{"formula": "Ti2CdPb", "sg": "Pmmm", "case": "+1.5% (001) biaxial strain", "xc": "PET-OMAD-S (machine-learned potential)", "remark": "without LO-TO splitting", "highest-frequency Γ mode without LO–TO splitting [cm⁻¹]": 209}
{"formula": "Co2InSn", "sg": "P21", "case": "at 4 GPa", "xc": "PBE", "magnetic moment [μB per atom]": 0.3}
{"formula": "MgB2TiO6", "sg": "R-3", "xc": "PBEsol", "remark": "doubtful", "m_e* [m0]": 4.06}
{"formula": "Mo2Se3Te", "sg": "P3m1", "case": "+1.6% (0001) biaxial strain", "xc": "PBE+D3(BJ)", "min. optical phonon freq. at Γ (imag. as negative) [cm⁻¹]": 30.43}
{"formula": "TaTiSi2", "sg": "Cmmm", "xc": "PBE", "volume per atom [Å3/atom]": 15}
{"formula": "Zr2CN", "sg": "R-3m", "case": "+1% biaxial strain in the (0001) plane", "xc": "PET-MAD-S 1.6 (machine-learned potential)", "volume per atom [Å3/atom]": 13}
{"formula": "PbGeCO", "sg": "P3m1", "xc": "SevenNet-l3i5 (machine-learned potential)", "remark": "doubtful: it includes the strain energy of another functional's geometry", "E_f [eV/atom]": -0.1}
{"formula": "EuTa2O6", "sg": "P4/mmm", "case": "-2.4% biaxial strain in the (001) plane, other dimensions held", "xc": "PBE", "magnetic moment [μB per atom]": 0.8}
{"formula": "Pb2HfNbS6", "sg": "Pmm2", "xc": "PET-OMat-S (machine-learned potential)", "E_f [eV/atom]": -0.8}
{"formula": "10H-zinc sulfide", "case": "+1% (0001) biaxial strain", "xc": "PBEsol", "m_e* [m0]": 0.17, "experimental value": "unstrained ZnS (phase not stated): electron mass 0.28 m_e (300 K)"}
{"formula": "SnSiC2", "sg": "P3m1", "xc": "GW (G0W0 from PBE)", "theoretical bandgap [eV]": 1.6}
{"formula": "PdCoSe2", "sg": "R-3m", "case": "+1.2% (0001) biaxial strain", "xc": "PBEsol", "electronic density of states near the Fermi level (within about 0.2 eV) [states/eV per atom]": 0.900, "mean magnitude of the group velocity on the Fermi surface [10⁵ m/s]": 2.368, "strain energy [meV atom⁻¹]": 1.754, "half-trace of the in-plane stress tensor (compression negative) [GPa]": 1.179}
{"formula": "PtZnGe2", "sg": "P-3m1", "xc": "r²SCAN", "E_f [eV/atom]": -0.2}
{"formula": "Ga4As3Sb", "sg": "Cm", "xc": "PBEsol", "volume per atom [Å3/atom]": 24}
{"formula": "tetragonal lanthanum oxyfluoride", "xc": "PBE", "remark": "without LO-TO splitting", "highest-frequency Γ mode without LO–TO splitting [cm⁻¹]": 484}
{"formula": "HfZrTi2Ir4Si4", "sg": "Pm", "xc": "PBE", "shortest Ir nearest-neighbour distance [Å]": 2.412, "longest Ir–X distance (X = first-shell neighbor) [Å]": 2.522}
{"formula": "GeSi3C4", "sg": "P3m1", "xc": "PBEsol", "C33 [GPa]": 517.6, "C44 [GPa]": 147.5}
{"formula": "La2AlInGeSi", "sg": "Imm2", "xc": "PBEsol", "longest Al–X distance (X = first-shell neighbor) [Å]": 2.440}
{"formula": "SrCu2O2", "sg": "I41/amd", "case": "-1% biaxial strain in the (110) plane", "xc": "PBE+D4", "volume per atom [Å3/atom]": 15}
{"formula": "SiSn", "sg": "Pmma", "xc": "SevenNet-0 (machine-learned potential)", "E_f [eV/atom]": 0.4}
{"formula": "Lu2TaNbO8", "sg": "Immm", "case": "+2.4% [001] uniaxial strain, lateral dimensions fixed", "xc": "PET-OMAD-S (machine-learned potential)", "strain energy [meV atom⁻¹]": 3.048, "stress along the uniaxial loading direction (positive for tension) [GPa]": 3.232}
{"formula": "FePt3", "sg": "P4/mmm", "case": "+1.5% biaxial strain in the (001) plane", "xc": "PBE", "magnetic moment [μB per atom]": 0.0, "experimental value": "unstrained FePt3 (disordered fcc, Fm-3m): saturation moment per atom 1 μB (disordered by cold working, low temperature)"}
{"formula": "InGaAlP3", "sg": "P3m1", "case": "+2% biaxial strain in the (0001) plane, other dimensions held", "xc": "PBE", "m_e* [m0]": 0.12}
{"formula": "Al4B4N4As3P", "sg": "P-6m2", "case": "+4.5% (0001) biaxial strain", "xc": "r2SCAN+D3(BJ)-ATM", "strain energy [meV atom⁻¹]": 98.09, "half-trace of the in-plane stress tensor (compression negative) [GPa]": 20.18}
{"formula": "NiAg2Hg", "sg": "C2/m", "case": "+1.6% (100) biaxial strain", "xc": "MACE-MPA-0 (machine-learned potential)", "volume per atom [Å3/atom]": 17}
{"formula": "Hg3S2Se", "sg": "P3m1", "case": "at 3 GPa", "xc": "HSE06", "theoretical bandgap [eV]": 0.0}
{"formula": "CoNi2TiAl4", "sg": "Pmmm", "xc": "SevenNet-l3i5 (machine-learned potential)", "min. optical phonon freq. at Γ (imag. as negative) [cm⁻¹]": 23.08}
{"formula": "HfSn3O8", "sg": "Pmm2", "case": "lattice fixed to that of HfZr3O8", "xc": "PBE", "reciprocal of the direction-averaged inverse hole effective mass [m0]": 1.880}
{"formula": "CuBi", "sg": "P6_3/mmc", "case": "+2.4% strain applied along the [1-100] axis", "xc": "PBEsol", "lattice constant a [Å]": 4.409, "c lattice constant [Å]": 5.067, "theoretical density [g/cc]": 10.80, "average nearest-neighbour interatomic distance [Å]": 2.676, "shortest Cu nearest-neighbour distance [Å]": 2.533, "longest Cu–X distance (X = first-shell neighbor) [Å]": 2.835}
{"formula": "B1 gallium arsenide", "xc": "PET-OMat-S (machine-learned potential)", "volume per atom [Å3/atom]": 20, "experimental value": "GaAs (F-43m): volume 22.59 Å³/atom (diffraction)"}
{"formula": "HgS (mercury sulfide)", "sg": "P3_121", "xc": "PBEsol", "volume per atom [Å3/atom]": 21, "experimental value": "volume 23.55 Å³/atom (diffraction)"}
{"formula": "MgSnO2", "sg": "Pm", "xc": "LDA", "remark": "doubtful: it includes the strain energy of another functional's geometry", "E_f [eV/atom]": -1.8}